Mg<sub>2</sub>Y<sub>6</sub>Ga<sub>3</sub>Si (I4mm, No. 107), (001)-plane biaxial strain: -0.8% | DFT (PBEsol) | V/N 23 Å³/atom
Y<sub>6</sub>Co<sub>4</sub>NiPd (I4/mmm, No. 139) | optB86b-vdW (remark: doubtful: it includes the strain energy of another functional's geometry) | mixing energy relative to Y<sub>3</sub>Co<sub>2</sub>Ni and Y<sub>3</sub>Co<sub>2</sub>Pd in the P4/mmm structure 4.844 meV per atom
NaCdPO4 (I-4), -1.5% biaxial strain in the (100) plane | DFT (PBEsol) | static dielectric constant ε<sub>0</sub> 6
ZnAg<sub>3</sub> (Pm-3m, No. 221) | OFR2 | average DOS within approximately ±0.2 eV of the Fermi level 0.269 states/eV per atom | ⟨v<sub>F</sub>⟩ 12.40 10⁵ m/s
Ti3Mo3C4N2 (P4mm) | SG4 | average DOS within approximately ±0.4 eV of the Fermi level 0.468 states/eV per atom
epsilon-InSe (P-6m2, No. 187), -3% [0001] uniaxial strain, lateral dimensions fixed | mTASK | calculated minimum vertical band gap 1.518 eV [experimental value: unstrained InSe (P-6m2): band gap = 1.31 eV (4 K, near-band-edge photoluminescence peak)]
BeO (F-43m), at 8 GPa | r²SCAN+D3(BJ) | V/N 7 Å³/atom [experimental value: BeO (P63mc) at ambient pressure: volume = 6.90 Å³/atom (diffraction)]
Mo<sub>3</sub>Ru<sub>2</sub>Cu<sub>3</sub> (P-4m2, No. 115) | DFT (PBEsol) (remark: without LO-TO splitting) | ω<sub>max</sub>(Γ) 238 cm^-1